DFT results

Co$_{8}$N(331) (Fm$\bar{3}$m, no. 225) by r²SCAN => surface energy σ 2.3 J m-2
Sn$_{3}$S$_{4}$ (C2/m, no. 12) by Boltzmann equation in r²SCAN+rVV10 => wave-like tunneling fraction of the lattice thermal conductivity at 300 K from the Boltzmann transport equation with r2SCAN 13.65 %, anisotropy factor κ$_{lat}$(max)/κ$_{lat}$(min) at T = 300 K from the BTE with the r2SCAN meta-GGA 3.85, vdW-corrected r2SCAN phonon thermal conductivity κ$_{ph}$ in the direction of poorest heat conduction at 300 K 0.572 W/(m K), mean relative phonon linewidth at 300 K (dispersion-corrected r2SCAN) 5.1 %, orientation-averaged phonon thermal conductivity at 300 K from r²SCAN Boltzmann transport calculations 1.33 W/(m K)
AgIn$_{2}$AsS$_{2}$ (I$\bar{4}$m2, no. 119) by r²SCAN => r2SCAN electronic dielectric constant 9.19
Sn$_{2}$O$_{3}$ (R$\bar{3}$, no. 148) by r²SCAN+rVV10 => magnetic moment per atom 0.0 μB/atom
zinc-blende GaP (F-43m) by r²SCAN+rVV10 => orientation-averaged dn/dp -8.90 10⁻³ per GPa, largest stress-optical coefficient 19.1 per TPa, highest AO figure of merit for longitudinal acoustic waves 16.89 10⁻¹⁵ s³/kg, maximum Brillouin figure of merit n⁷p²/(ρv) 41.8 10⁻⁹ m² s/kg
GaN by r²SCAN+rVV10 => volume 11 Å3/atom; vs experiment: volume 11.52 Å³/atom (diffraction)
AgIn$_{3}$Sb$_{2}$Se$_{2}$ (P$\bar{4}$m2, no. 115) by Boltzmann equation in r²SCAN+rVV10 => wave-like tunneling fraction of the lattice thermal conductivity at 300 K from the Boltzmann transport equation with r2SCAN 6.11 %, r2SCAN Boltzmann-equation mean phonon linewidth relative to frequency at 300 K 3.12 %
GdIrSi$_{3}$ (I4mm, no. 107) by r²SCAN => volume 17 Å3/atom
MoOF3 (P21/c) by HSEsol (remark: the magnetic order is undecided) => magnetic moment per atom 0.2 μB/atom
ordered Sr$_{0.25}$Ca$_{0.75}$Si (Pmm2, no. 25) by r²SCAN => minimum over directions of the r2SCAN phonon-limited resistivity ρ at 300 K 30.36 uOhm cm
Zr$_{4}$Cu$_{2}$In$_{5}$ (I4/mmm, no. 139) by r²SCAN => ΔE$_{f}$ -0.2 eV/atom
K$_{4}$Hf$_{5}$O$_{12}$ (P$\bar{3}$m1, no. 164) by r²SCAN, harmonic => lowest Γ-point optical phonon frequency (r2SCAN, negative if imaginary) -2 cm⁻¹, r2SCAN maximum zone-center phonon frequency without the nonanalytic correction 898 cm⁻¹, lowest cell-doubling phonon frequency (r2SCAN, negative if imaginary) 35 cm⁻¹, maximum phonon frequency (r2SCAN) 898 cm⁻¹
Ag$_{2}$ZnSiTe$_{4}$ (I$\bar{4}$, no. 82), carriers: electrons by HSE06 => minimum vertical separation between the two lowest conduction bands near the CBM (HSE06, up to 5 eV) 0.84 eV
Hf3AlO (Cmcm) by r²SCAN => ratio of the two largest principal plasma energies (smaller/larger) 0.70, solar absorptance of a flat surface 46 %, visible light transmittance of a film 200 nm thick 0.00 %, −ε$_{1}$/ε$_{2}$ at 555 nm 0.00, spectral reflectance at 555 nm 49 %, reflectance difference between polarizations at 555 nm 7 points
HfTi$_{2}$N$_{2}$ (Immm, no. 71) by r²SCAN => mass density 8.14 g/cc, formation energy with respect to competing phases -12 meV per atom, density of states at the Fermi energy 0.40 per eV per atom
Ta$_{2}$Cr$_{3}$Si (P6$_{3}$/mmc, no. 194) by r²SCAN+rVV10 => mass density 11.21 g/cc, formation energy with respect to competing phases 9 meV per atom, cohesive energy (E$_{coh}$) 5.76 eV/atom, density of states at the Fermi energy 0.31 per eV per atom